GGA-PBEsol predicts that α-Sr2VO4 (space group I4/mmm) (+1.5% biaxial strain in the (110) plane) has an atomic volume of 13.1 Å³/atom. In experiments on unstrained Sr2VO4 (I4/mmm), the volume is 13.22 Å³/atom (diffraction). GGA-PBE predicts that cubic Ag2CoPb (space group Fm-3m, no. 225) (remark: not the ground state) has an atomic volume of 18.9 Å³/atom. PBEsol+D3 gives cubic gallium monosulfide (GaS) (space group Fm-3m, no. 225) an atomic volume of 17.1 Å³/atom. In experiments on GaS (P63/mmc), the volume is 21.57 Å³/atom (diffraction). GGA-PBE gives hexagonal C3Si (space group P6_3mc, no. 186) an atomic volume of 8.2 Å³/atom. r²SCAN gives hexagonal VBC (space group P-6m2, no. 187) an atomic volume of 7.7 Å³/atom. SevenNet-0 (machine-learned potential) gives NiAs-type titanium(II) telluride an atomic volume of 21.5 Å³/atom. When it is measured, the volume is 20.34 Å³/atom (diffraction). GGA-PBE gives tetragonal MgGeSi2P4 (space group I-4, no. 82) an atomic volume of 21.3 Å³/atom. GGA-PBEsol gives trigonal barium metaantimonate (BaSb2O6) (space group P-31m, no. 162) (biaxial ε_∥ = +1.6%, (0001) plane) an atomic volume of 16.2 Å³/atom. Measurements on unstrained BaSb2O6 (P-31m) find a volume of 15.59 Å³/atom (294 K, diffraction). LDA gives CuIn2Al3O8 (space group Cm) (-1.5% biaxial strain in the (001) plane) an atomic volume of 10.6 Å³/atom. LDA predicts that cubic Al3BP4 (space group P-43m, no. 215) has an atomic volume of 17.6 Å³/atom. PET-OMat-S (machine-learned potential) predicts that monoclinic Pt4Ni4Ge3Si5 (space group Pm, no. 6) has an atomic volume of 14.3 Å³/atom. GGA-PBEsol gives rhombohedral PbZnS2 (space group R-3m, no. 166) an atomic volume of 20.3 Å³/atom. LDA gives rhombohedral ordered GeS0.75Te0.25 (space group R-3m, no. 166) an atomic volume of 20.2 Å³/atom. GGA-PBEsol gives cubic magnesium scandium sulfide (MgSc2S4) (space group Fd-3m, no. 227) (biaxial ε_∥ = -1.5%, (001) plane) an atomic volume of 20.9 Å³/atom. As measured, unstrained MgSc2S4 (Fd-3m) has a volume of 21.43 Å³/atom (diffraction). MACE-MPA-0 (machine-learned potential) predicts that tetragonal V2RuFe (space group P4/mmm, no. 123) has an atomic volume of 12.8 Å³/atom. PET-MAD-S 1.6 (machine-learned potential) predicts that monoclinic ordered Sn0.5Ge0.5Te (space group C2/m, no. 12) (R-3m atomic arrangement) has an atomic volume of 29.5 Å³/atom. r²SCAN predicts that monoclinic Sc2AlIn3N6 (space group C2/m, no. 12) has an atomic volume of 11.6 Å³/atom. rigid-ion Morse (force field) predicts that MnTiO3 (space group R3c) has an atomic volume of 10.8 Å³/atom. When MnTiO3 (R-3) is measured, the volume is 10.89 Å³/atom (diffraction). MACE-MPA-0 (machine-learned potential) predicts that rock-salt calcium monoselenide has an atomic volume of 26.7 Å³/atom. GGA-PBE predicts that ThCr2Si2-type barium iron arsenide (-0.8% [001] uniaxial strain) has an atomic volume of 20.1 Å³/atom. Measurements on unstrained BaFe2As2 (I4/mmm) find a volume of 20.43 Å³/atom (293 K, diffraction). PBE+D3 predicts that hexagonal AlBNSb (space group P-6m2, no. 187) has an atomic volume of 17.1 Å³/atom. PBE+D3(BJ) gives beta-tin-type InSb (space group I-4m2) (-0.8% biaxial strain in the (001) plane) an atomic volume of 26.6 Å³/atom. In the lab, unstrained InSb (F-43m) shows a volume of 33.98 Å³/atom (diffraction). MACE-MPA-0 (machine-learned potential) predicts that hexagonal TaRuC2 (space group P-6, no. 174) has an atomic volume of 11.3 Å³/atom. r2SCAN+rVV10 predicts that WMoSe4 (space group P21/m) has an atomic volume of 21.3 Å³/atom.